## rock salt SnP, neutral Sn vacancy, P-rich case, periodic cell with 32 atoms
PET-MAD-S 1.6 (machine-learned potential) results
formation enthalpy: 1.56 eV

## W2Mo2Te5SSe2 [Cm]
PBEsol0 results
calculated largest energy gap near the Fermi level: 1.913 eV
calculated HOMO-LUMO energy gap ΔE_HL: 1.913 eV

## PbCdSeTe [R3m], neutral Se-on-Te antisite defect, (0001) biaxial strain ε = +3% (indexed on the ordered crystal's axes), 28 atoms per cell
HSE06@PBE results
calculated largest energy gap near the Fermi level: 0.568 eV
calculated HOMO-LUMO energy gap ΔE_HL: 0.568 eV

## RuNiAl3 [I4mm], (100) slab, 7.6 Å slab
PBEsol results
nearest-neighbor distance averaged over all atoms: 2.460 Å
slab thickness between the outermost nuclei: 6.471 Å
minimum nearest-neighbour distance: 2.333 Å

## GaZnInO4 [R3m], P on the O site (next to 1 Ga and 3 In), on 1 of 16 sublattice sites
PBEsol+D3(BJ) results
total magnetization of the cell: 0.970 Bohr magnetons
largest local magnetic moment (spin contribution): 0.255 Bohr magnetons

## romarchite (SnO), 2D slab, 1-layer slab
optB88-vdW results
ionization energy: 5.25 eV
measured: SnO (P4/nmm): ionisation energy = 4.65 eV (film, p-type, measured in air, photoelectron spectroscopy in air)

## Sn2CGe [P63mc], (10-10) surface, 16.9 Å film
PBE results
remark: doubtful: it includes the strain energy of another functional's geometry
surface energy σ: 0.31 J m-2

## InGa2As2Sb [P3m1], neutral Ga-on-In antisite defect, 24-atom supercell, referenced to the pure elements
LDA results
formation enthalpy: -0.20 eV

## Cs3RbH4 [Pm-3m]
PBEsol results
one-third of the trace of the high-frequency dielectric tensor: 3.212

## ZrTa2C3 [P-3m1], Sc substituting for Zr, 1 in 4
SCAN results
density of states within about 0.4 eV of the Fermi energy: 0.253 states/eV per atom

## Sn5Si3 [P-43m]
LDA results
heat of formation: 0.13 eV atom⁻¹

## SnPtSe4 [P-3m1], Bi on the Pt site, on 1 of 4 sublattice sites
rVV10 results
cell parameter a: 3.935 Å
cell length c: 11.18 Å
mean dopant–neighbour distance over the 6 closest atoms: 2.869 Å
volume change per atom: 3.078 %

## Si4CGe3 [Amm2]
r2SCAN results
density of states within about 0.4 eV of the Fermi energy: 0.105 states/eV per atom

## TaW2Mo [C2/c], (001) slab, 6.8 Å slab
r2SCAN+rVV10 results
WF: 4.84 eV

## In2GaAsSb2 [Imm2], (010) slab, 6.6 Å slab
r2SCAN results
EA: 4.60 eV

## Ba2LaCu2TlO7 [Pmm2], neutral O vacancy (site 1 of 4), 26 atoms per supercell
r2SCAN results
density of states within about 0.4 eV of the Fermi energy: 0.121 states/eV per atom

## I-Cu2WS4 [I-42m], sheet, 4 layers
HSE03 results
EA: 4.08 eV

## rhombohedral WS2, 2D slab, 5L
optB88-vdW results
calculated energy band gap: 1.07 eV
measured: WS2 (R3m): optical gap = 1.95 eV (film, 1 layer, 295 K, micro-photoluminescence peak)

## MnFeSeTe [Pmm2], 2D slab, 1-layer slab
LDA results
remark: doubtful
WF: 4.19 eV

## ZnSnO3 [P-1], Al on the Sn site, on 1 of 6 sublattice sites
PBE results
total magnetization of the cell: 1 Bohr magnetons
largest local magnetic moment (spin contribution): 0.284 Bohr magnetons

## InAl4As4Sb [Imm2], Ga on the Al site (site 2 of 4), on 1 of 12 sublattice sites
PBEsol results
remark: doubtful: it includes the strain energy of another functional's geometry
energy of substitution: 0.16 eV

## ZrO2 [Pnma], (001) slab, 14.5 Å slab
r2SCAN results
surface energy σ: 0.86 J m-2
measured: ZrO2 (monoclinic, P21/c): mean surface energy = 1.9 J/m² (surface enthalpy, derived from experimental data)

## PdCuSi2Ge2 [R3m]
r2SCAN results
density of states within about 0.4 eV of the Fermi energy: 0.301 states/eV per atom

## perovskite KNiF3 [Pm-3m], Ba on the K site, dopant: Ba, 25%
HSE06 results
remark: doubtful: the cells may be in different spin or electronic states, so their differences needn't come from the stated change
calculated largest energy gap near the Fermi level: 4.706 eV
calculated HOMO-LUMO energy gap ΔE_HL: 0.000 eV
total magnetization of the cell: 7 Bohr magnetons
measured: undoped KNiF3 (cubic perovskite, Pm-3m): band gap = 6.2 eV (approximate value)

## TaNbC [P2/m], neutral Ta vacancy, 24 atoms per supercell
LDA results
average outward movement of the atoms coordinating the defect site: 0.072 Å
largest atomic shift in the host crystal: 0.091 Å

## SnGe7Se8 [Cm], Cl on the Se site (site 6 of 6), on 1 of 16 sublattice sites
r2SCAN+rVV10 results
cell parameter a: 9.041 Å
unit-cell parameter b: 7.651 Å
cell length c: 11.03 Å
mean dopant–neighbour distance over the 3 closest atoms: 2.857 Å
volume change per atom: -0.979 %

## Th5Bi3 [P63/mcm], Sr on the Th site (8-fold site), on 1 of 20 sublattice sites
MACE-MPA-0 (machine-learned potential) results
energy of substitution: 0.47 eV

## rock salt HfN [Fm-3m], (001) slab, 11.3 Å slab
PBE results
WF: 2.25 eV
measured: HfN (Fm-3m): work function = 3.7 eV

## Hf2CN [R-3m]
PBEsol results
cell parameter a: 3.219 Å
cell length c: 15.76 Å

## SnSiGe2 [P3m1], (11-20) slab, slab thickness 8.2 Å, H-passivated
r2SCAN results
ionization energy: 4.84 eV

## β-Si3N4 [P63/m], (0001) surface, 7.3 Å film
PBE+D3(BJ) results
EA: 3.82 eV
measured: Si3N4 (amorphous): electron affinity = 2.1 eV

## Cu2InGaSe4 [I-4], Sn on the Ga site, on 1 of 4 sublattice sites
PBE+D3(BJ) results
remark: doubtful: it includes the strain energy of another functional's geometry
energy of substitution: 1.21 eV